Experiment gives unstrained Ba2ZnO3 (C2/c) a volume of 17.36 Å³/atom (diffraction).
Q: What does PBEsol give for Ba2ZnO3 in Immm (+2% uniaxial strain along [100])?
A: The cell volume per atom is 17.3 A^3/atom.

Q: What does r2SCAN give for Mn2Fe3Ni2 in I4mm (remark: doubtful)?
A: The theoretical electronic band gap is 0.00 eV.

Q: What does SCAN+rVV10 give for TiPtPb in F-43m?
A: The formation energy is -0.77 eV per atom.

Task: estimate the rev-vdW-DF2 result for C6H5BrN2 in P-1.
Answer: theoretical electronic band gap 1.86 eV

Task: estimate the PBEsol result for MgLu2SiO6 in R-3.
Answer: lowest Γ-point phonon frequency excluding acoustic modes (imaginary reported as negative) 88.97 cm^-1, mean high-frequency relative permittivity 4.181, zero-frequency electronic refractive index (directional average) 2.045 and birefringence n∥ − n⊥ relative to the optic axis -0.034

Q: What does optB86b-vdW give for Ca2Ag2Ni7Au in Pm?
A: The electronic density of states near the Fermi level (within about 0.4 eV) is 1.062 states/eV per atom.

Measurements on BaNbO3 (Pm-3m) at ambient pressure find a volume of 13.18 Å³/atom (diffraction).
Task: estimate the r2SCAN result for cubic perovskite BaNbO3 (P = 3 GPa).
Answer: cell volume per atom 13.6 A^3/atom

Task: estimate the PBEsol result for TaPdCuIn in F-43m.
Answer: elastic modulus C44 88.99 GPa and Poisson's ratio (Hill) 0.398

Q: What does HSE06 give for La3GeN in Pm-3m?
A: The electronic density of states near the Fermi level (within about 0.2 eV) is 0.478 states/eV per atom.

Q: What does PBEsol give for Ru2TaVO8 in Imm2 (+2.4% biaxial strain in the (010) plane)?
A: The electronic density of states near the Fermi level (within about 0.4 eV) is 0.422 states/eV per atom, the elastic strain energy is 19.52 meV atom⁻¹ and the half-trace of the in-plane stress tensor (compression negative) is 11.56 GPa.

Q: What does MACE-MPA-0 (machine-learned potential) give for WRu2Ga in P4/mmm?
A: The Voigt–Reuss–Hill shear modulus is 96.67 GPa, the polycrystalline Young's modulus (Hill) is 258.5 GPa, the elastic modulus C11 is 394.2 GPa, the elastic modulus C12 is 167.0 GPa, the elastic modulus C13 is 236.2 GPa and the elastic modulus C33 is 311.5 GPa.

Q: What does HSE06 give for ordered Sn1.5Si1.5N4 in C2 (ε_[001] = +0.5%, uniaxial)?
A: The theoretical lowest direct bandgap is 2.950 eV, the elastic strain energy is 0.159 meV atom⁻¹ and the stress along the uniaxial loading direction (positive for tension) is 0.880 GPa.

In the lab, HgS (P3121) shows a formation enthalpy of -58.16 kJ/mol (298 K, red form).
Q: What does rev-vdW-DF2 give for wurtzite HgS in P63mc?
A: The formation energy is -0.17 eV per atom.

Q: What does HSE06 give for ZrNb2N in P4/nmm?
A: The formation energy is -0.90 eV per atom.

Task: estimate the r2SCAN+D3(BJ) result for ordered Hf0.75Ti0.25Se2 in R-3m (lattice fixed to that of Hf3TiS8).
Answer: K0 70 GPa

Task: estimate the SevenNet-l3i5 (machine-learned potential) result for MgY2HfO6 in R-3.
Answer: cell volume per atom 13.0 A^3/atom

Task: estimate the LDA result for W2RuPt2Si4 in P3m1.
Answer: cell volume per atom 16.1 A^3/atom

Task: estimate the PET-OMat-S (machine-learned potential) result for Fe2Pt2PdNi2 in C2/m (remark: without LO-TO splitting).
Answer: ω_max(Γ) 248 cm^-1

Task: estimate the HSE06 result for LuCu6N8 in Fm-3m.
Answer: formation energy 0.91 eV per atom

Q: What does r2SCAN+D3(BJ) give for C6H18SSi2 in C2/c (remark: doubtful)?
A: The hole effective mass (harmonic mean over directions) is 3.874 m0.

Q: What does r2SCAN+D3(BJ) give for C20H14N4 in P-1 (P = 1.5 GPa)?
A: The hole effective mass (harmonic mean over directions) is 1.816 m0.

Q: What does LDA give for BaSbAsO6 in P-31m (remark: doubtful)?
A: The hole effective mass (harmonic mean over directions) is 4.251 m0.

Q: What does MACE-MPA-0 (machine-learned potential) give for NbMnGa in P63/mmc?
A: The K0 is 140 GPa.

Q: What does PET-OMat-S (machine-learned potential) give for Li4Pd2GaAl in P-6m2?
A: The formation energy is -0.45 eV per atom.